Task: estimate the LDA result for V$_{3}$Mn$_{3}$Sn$_{2}$ (Pm) (-1% uniaxial strain along [010]).
Answer: calculated band gap 0.00 eV

Task: estimate the PBE result for ordered Ba$_{0.5}$Sr$_{0.5}$Pt$_{5}$ (P6/mmm).
Answer: density of states within about 0.4 eV of the Fermi level 0.744 states/eV per atom

Task: estimate the GFN1-xTB (tight binding) result for Ge3Si13 (Cm) (-0.8% biaxial strain in the (001) plane).
Answer: hole mass (harmonic mean over directions) 0.273 m_e, energy relative to the unstrained cell 1.337 meV/atom and mean in-plane stress, positive in tension -1.200 GPa

Task: estimate the PET-OMat-S (machine-learned potential) result for Pd$_{3}$Cu$_{3}$Sn$_{2}$ (R3m).
Answer: lowest optical phonon at the zone centre (negative if imaginary) 33.43 cm⁻¹

Task: estimate the PBEsol result for FeCoPt$_{2}$ (F$\bar{4}$3m).
Answer: calculated band gap 0.00 eV

Task: estimate the PBEsol result for Y$_{3}$AlO$_{6}$ (R3).
Answer: calculated smallest direct gap 4.582 eV

Task: estimate the PBEsol result for ordered Sn$_{0.25}$Si$_{0.75}$O$_{2}$ (C2/m) (+1% biaxial strain in the (010) plane) (remark: without LO-TO splitting).
Answer: top optical phonon 851 cm⁻¹

Task: estimate the LDA result for LiNbO$_{3}$ (lithium niobate) (C2/m) (-1.6% uniaxial strain along [010]).
Answer: mean electron mass 1.19 electron masses

Task: estimate the MACE-MPA-0 (machine-learned potential) result for TiZr$_{2}$O$_{6}$ (Immm) (at 6 GPa) (remark: without LO-TO splitting).
Answer: top optical phonon 651 cm⁻¹

Q: What does r2SCAN give for TiOs (Pm$\bar{3}$m) (on the lattice of HfOs) (remark: doubtful)?
A: The mean Fermi velocity is 5.112 10⁵ m/s.

Task: estimate the HSEsol result for In4AlAs3Sb2 (Cm) (on the lattice of In4AlP3Sb2).
Answer: calculated band gap 0.57 eV

Q: What does Stillinger-Weber (force field) give for ordered CdS$_{0.5}$Se$_{0.5}$ (Cm) (-0.5% biaxial strain in the (100) plane)?
A: The energy relative to the unstrained cell is 0.463 meV/atom and the mean in-plane stress, positive in tension is -0.575 GPa.

Q: What does PBEsol give for ZrTaTi$_{2}$Si$_{4}$ (Pmmm) (-2.4% biaxial strain in the (100) plane)?
A: The lattice constant a is 3.741 Å, the lattice constant b is 4.327 Å, the lattice constant c is 7.404 Å, the density is 6.654 g/cm³, the mean distance to the nearest neighbour is 2.617 Å and the shortest distance from Zr to its first shell of neighbours is 2.660 Å.

Q: What does optB88-vdW give for GaAl$_{2}$P$_{3}$ (Cc) (remark: doubtful: it includes the strain energy of another functional's geometry)?
A: The energy of formation is -0.63 eV per atom.

Task: estimate the r2SCAN result for In$_{3}$PAs$_{2}$ (Pmm2) (+2% biaxial strain in the (001) plane).
Answer: longest distance from P to its first shell of neighbours 2.598 Å and strain normal to the (001) plane -2.225 %

Q: What does r2SCAN give for Mg$_{3}$SiSe (P3m1)?
A: The volume is 22.2 Å³ per atom.

Q: What does r2SCAN give for NaCa$_{2}$Nb$_{3}$O$_{10}$ (P4/mmm)?
A: The volume is 14.1 Å³ per atom.

When unstrained PbSe (rocksalt, Fm-3m) is measured, the smallest direct gap is 0.29 eV (300 K, direct).
Task: estimate the GW (G0W0@PBE) result for rock-salt lead selenide (Fm$\bar{3}$m) (+1.6% biaxial strain in the (001) plane).
Answer: calculated smallest direct gap 0.840 eV

When YSe (Fm-3m) is measured, the bulk modulus is 82 GPa (powder, high-pressure energy-dispersive XRD).
Q: What does PBEsol give for rock-salt yttrium monoselenide?
A: The bulk modulus is 88 GPa.

Q: What does MACE-MPA-0 (machine-learned potential) give for BaCaTi2O6 (P4/mmm) (+0.75% uniaxial strain along [100])?
A: The volume is 12.5 Å³ per atom.

Q: What does PET-OMat-S (machine-learned potential) give for cubic barium titanate (+1.5% shear strain between [001] and [110])?
A: The energy relative to the unstrained cell is 1.115 meV/atom and the shear stress is 1.793 GPa.

Q: What does PBEsol give for 3R-lithium titanium disulfide?
A: The energy of formation is -1.49 eV per atom.

Task: estimate the PBE result for Sc$_{2}$RuFe$_{3}$ (P6$_{3}$/mmc).
Answer: largest spin moment on one atom 1.660 μB

Q: What does rVV10+U give for Sr$_{2}$PbMnO$_{6}$ (P$\bar{3}$m1) (remark: not the ground state)?
A: The net moment is 0.30 μB per atom.

Task: estimate the optB86b-vdW result for La$_{3}$Si$_{2}$ (P4/mbm) (at 1 GPa).
Answer: density of states within about 0.2 eV of the Fermi level 1.096 states/eV per atom

Q: What does PET-OMat-S (machine-learned potential) give for Al5P3As2 (Cm) (remark: without LO-TO splitting)?
A: The top optical phonon is 424 cm⁻¹.

Q: What does PBEsol give for CuPt-ordered In$_{0.5}$Ga$_{0.5}$Sb?
A: The volume is 31.6 Å³ per atom.

Q: What does PBEsol give for a nanosheet of AgBiCl$_{4}$ (+2% uniaxial strain along a shortest lattice vector)?
A: The ionization potential is 6.25 eV.

Q: What does PBE give for Li3Cr2Zn3 (P4mm)?
A: The volume is 15.8 Å³ per atom.

Measurements on Sb2Te3 (R-3m) at ambient pressure find a density of 6.44 g/cm³ (298 K).
Q: What does PBE+D3(BJ) give for beta-antimony telluride (C2/m) (at 2 GPa)?
A: The lattice constant a is 14.94 Å, the lattice constant b is 4.193 Å, the lattice constant c is 9.359 Å, the density is 7.111 g/cm³, the mean distance to the nearest neighbour is 2.893 Å and the shortest distance from Sb to its first shell of neighbours is 2.885 Å.

Measurements on ZnSe (F-43m) find a formation enthalpy of -163 kJ/mol, or -0.8447 eV/atom (298 K).
Task: estimate the PBEsol result for wurtzite zinc selenide (P6$_{3}$mc).
Answer: energy of formation -0.66 eV per atom

Q: What does LDA give for a nanosheet of Ga$_{2}$Se$_{2}$Te (on the lattice of Sb2Se2Te) (remark: doubtful)?
A: The work function is 5.66 eV.